{"formula": "(100)-oriented orthorhombic WP surface", "case": "11.4 Å thick layer", "xc": "LDA", "work function [eV]": 5.15}
{"formula": "tetragonal SrTiO3", "sg": "I4/mcm", "case": "(100) surface, 5.6 Å film", "xc": "r2SCAN+D3(BJ)-ATM", "calculated band gap [eV]": 3.55, "lab value": "bulk SrTiO3 (perovskite, I4/mcm): band gap = 3.22 eV (single crystal, 8 K, photoluminescence)"}
{"formula": "niningerite (MgS)", "case": "(001)-oriented surface, 7.8 Å thick layer", "xc": "HSE06@PBE", "calculated smallest direct gap [eV]": 4.267}
{"formula": "K3B2Nb3O12", "sg": "P31m", "case": "Cs substituting for K, 1 in 6", "xc": "r²SCAN", "substitution energy [eV]": 0.48}
{"formula": "trigonal HfSeTe", "sg": "P3m1", "case": "2D sheet, 2-layer", "xc": "r2SCAN+rVV10", "calculated band gap [eV]": 0.00}
{"formula": "rhombohedral Al2InGaO6", "sg": "R3", "xc": "PBE", "remark": "doubtful", "hole mass (harmonic mean over directions) [m_e]": 1.706}
{"formula": "orthorhombic BaSrHf2O6", "sg": "Cmmm", "xc": "SevenNet-l3i5 (machine-learned potential)", "formation energy [eV per atom]": -3.37}
{"formula": "(100)-oriented tetragonal Ba4Sr surface", "sg": "I4/m", "case": "10.8 Å thick layer", "xc": "r²SCAN", "work function [eV]": 2.27}
{"formula": "(11-20)-oriented rhombohedral B2NP surface", "sg": "R3m", "case": "4.3 Å thick layer", "xc": "PW91", "calculated band gap [eV]": 0.00}
{"formula": "α-ScHO2", "sg": "Pnma", "case": "(010) surface, 4.9 Å film", "xc": "PBE", "calculated band gap [eV]": 3.33}
{"formula": "baddeleyite-type TaNO", "xc": "MACE-MPA-0 (machine-learned potential)", "volume [Å³ per atom]": 10.9, "lab value": "volume = 10.66 Å³/atom (diffraction)"}
{"formula": "rhombohedral CuAlTi2O6", "sg": "R3", "case": "neutral Al vacancy, periodic cell with 40 atoms", "xc": "PBEsol", "mean outward shift of the defect site's first shell of neighbours [Å]": 0.192, "largest shift of a host atom [Å]": 0.242}
{"formula": "monoclinic TaVH", "sg": "Cm", "xc": "PBEsol", "density of states within about 0.2 eV of the Fermi level [states/eV per atom]": 0.623, "mean Fermi velocity [10⁵ m/s]": 4.443}
{"formula": "(100)-oriented orthorhombic KAuS surface", "sg": "Cmcm", "case": "12.5 Å thick layer", "xc": "WC", "electron affinity [eV]": 2.46}
{"formula": "wurtzite MgO", "sg": "P63mc", "case": "(11-20) surface, 6.6 Å film", "xc": "HSE06", "calculated band gap [eV]": 4.56, "lab value": "bulk MgO (Fm-3m): band gap = 7.7 eV (direct, optical)"}
{"formula": "2H-SnS2", "sg": "P-3m1", "case": "sheet, 4 layers", "xc": "SevenNet-0+D3(BJ) (machine-learned potential)", "cleavage energy [J/m²]": 0.29}
{"formula": "monoclinic W3MoSe7Te", "sg": "Cm", "case": "In-for-W substitution (site 1 of 3), 1 of 6 replaced", "xc": "rVV10", "substitution energy [eV]": 3.38}
{"formula": "Na2FeCdAs2", "sg": "P-4m2", "case": "(001) surface, 7.2 Å film", "xc": "PBEsol", "net magnetic moment [μB per atom]": 0.59}
{"formula": "2H-WTe2", "sg": "P63/mmc", "case": "sheet, 1 layer", "xc": "HSE06@PBE", "electron affinity [eV]": 3.17}
{"formula": "orthorhombic TiMoSi2", "sg": "Pmn21", "xc": "PBE", "volume [Å³ per atom]": 14.6}
{"formula": "(110)-oriented C-type Lu2Si2O7 surface", "case": "5.3 Å thick layer", "xc": "revPBE", "electron affinity [eV]": 2.31}
{"formula": "PbCdTeSO6", "sg": "Pm", "xc": "PBEsol", "hole mass (harmonic mean over directions) [m_e]": 1.241}
{"formula": "trigonal Ge2InSbSe5", "sg": "P3m1", "case": "neutral Se vacancy (site 1 of 5), 36-atom cell, chemical potentials of the pure elements", "xc": "LDA", "remark": "doubtful: it includes the strain energy of another functional's geometry", "formation energy [eV]": 1.58}
{"formula": "ZrSn2S6", "case": "sheet", "xc": "PBE", "electron affinity [eV]": 5.64}